According to optB88-vdW, ScCdNi4 (F-43m) has a DOS near EF (about ±0.2 eV) of 0.667 states/eV per atom. According to PBEsol+SOC, NdGeBi (Cmcm) has a DOS near EF (about ±0.2 eV) of 1.780 states/eV per atom, a maximum site-projected spin moment of 3.027 μ_B and a largest magnitude of the atomic orbital moment μL of 2.243 μ_B. According to HSE06, Mo3W2Ru (P4/mmm) has a DOS near EF (about ±0.2 eV) of 0.674 states/eV per atom. At the r2SCAN level, Ti2WPd3Ge3 (Amm2) shows a DOS near EF (about ±0.2 eV) of 0.680 states/eV per atom. At the MS2 level, Fe5Sn (P-3m1) shows a DOS near EF (about ±0.2 eV) of 0.646 states/eV per atom, a spin polarization ratio near the Fermi energy of -35.29 % and a maximum site-projected spin moment of 2.631 μ_B. At the LDA level, WVSiGe3 (Cm) shows a DOS near EF (about ±0.2 eV) of 0.358 states/eV per atom. According to r2SCAN, InGa3N3As (P3m1) (fixed InAl3N3As cell) has a DOS near EF (about ±0.2 eV) of 0.098 states/eV per atom. At the AM05 level, ZrMoZn4 (F-43m) shows a DOS near EF (about ±0.2 eV) of 0.453 states/eV per atom. According to PBEsol, W2Cu3Zn (P4/mmm) (fixed W2Ir3Zn cell) has a DOS near EF (about ±0.2 eV) of 0.435 states/eV per atom, a direction-averaged ωp of 5.517 eV, an intraband plasma frequency ωp (E ∥ ab) of 6.296 eV, an intraband plasma energy for polarisation parallel to the c axis of 3.466 eV, a direction-averaged ρλ of 10.64 10⁻¹⁶ Ω m² and a resistivity–mean free path product in the basal plane of 8.392 10⁻¹⁶ Ω m². According to r2SCAN, B20 PtAl (P213) has a DOS near EF (about ±0.2 eV) of 0.199 states/eV per atom. At the r2SCAN level, CoGa2 (P4/mmm) (+2% biaxial strain in the (110) plane) shows a DOS near EF (about ±0.2 eV) of 0.519 states/eV per atom, a Fermi-surface average of vF of 5.431 10⁵ m/s, a direction-averaged ωp of 5.811 eV, a direction-averaged ρλ of 9.582 10⁻¹⁶ Ω m², a strain-induced change in total energy of 8.622 meV per atom and an average in-plane stress (tensile positive) of 4.628 GPa. According to r2SCAN, In3GaPSb3 (R3m) (at 2 GPa) has a DOS near EF (about ±0.2 eV) of 0.028 states/eV per atom. According to v2-sregTM, Ba2RuZnO6 (Fm-3m) (-2% axial strain in the [111] direction) (remark: not the ground state) has a DOS near EF (about ±0.2 eV) of 0.498 states/eV per atom, a spin polarization ratio near the Fermi energy of 99.64 % and a maximum site-projected spin moment of 1.283 μ_B. According to HSE06, SrAuAs (P-6m2) has a DOS near EF (about ±0.2 eV) of 0.026 states/eV per atom. According to r2SCAN, TaHfWMo (F-43m) has a DOS near EF (about ±0.2 eV) of 1.122 states/eV per atom, a Fermi-surface average of vF of 5.656 10⁵ m/s, a GH of 62.02 GPa, a Young's modulus (Voigt–Reuss–Hill average) of 169.5 GPa, an elastic modulus C11 of 302.7 GPa and an elastic modulus C12 of 166.4 GPa. According to PBEsol, MgHg4O5 (I4/m) has a DOS near EF (about ±0.2 eV) of 0.314 states/eV per atom, an elastic modulus C11 of 108.1 GPa, an elastic modulus C12 of 86.18 GPa, an elastic modulus C13 of 116.0 GPa, an elastic modulus C33 of 175.7 GPa and an elastic modulus C44 of 30.80 GPa. According to HSE06, Sr2Au3Si (Pmm2) has a DOS near EF (about ±0.2 eV) of 0.331 states/eV per atom. According to HSE06, Ca2Cu2In (Immm) has a DOS near EF (about ±0.2 eV) of 0.318 states/eV per atom. According to HSE06, CuFeSb (P4/nmm) has a DOS near EF (about ±0.2 eV) of 0.220 states/eV per atom, a spin polarization ratio near the Fermi energy of 20.99 % and a maximum site-projected spin moment of 3.028 μ_B. Experimentally, CuFeSb (P4/nmm) has an ordered moment of 1.5 μB (for Fe, neutron powder diffraction). At the LDA level, Sc2Zn2AsSbO2 (P4mm) shows a DOS near EF (about ±0.2 eV) of 0.267 states/eV per atom. At the optPBE-vdW level, MgY2Rh2 (Immm) (at 3 GPa) shows a DOS near EF (about ±0.2 eV) of 0.532 states/eV per atom. At the HSE06 level, hexagonal MnCoGe (P63/mmc) (+2.4% biaxial strain in the (10-10) plane, other dimensions held) shows a DOS near EF (about ±0.2 eV) of 0.386 states/eV per atom, a spin polarization ratio near the Fermi energy of -24.86 %, a maximum site-projected spin moment of 4.042 μ_B, a strain-induced change in total energy of 11.27 meV per atom and an average in-plane stress (tensile positive) of 5.413 GPa. Experiment gives MnCoGe (hexagonal Ni2In-type, P63/mmc) an ordered moment of 2.4 μB (for Mn, NMR). According to r2SCAN, Nb4Mo3Ni (Pmmm) has a DOS near EF (about ±0.2 eV) of 0.890 states/eV per atom. At the r2SCAN level, NbRh (P4/mmm) shows a DOS near EF (about ±0.2 eV) of 0.783 states/eV per atom and a Fermi-surface average of vF of 6.374 10⁵ m/s.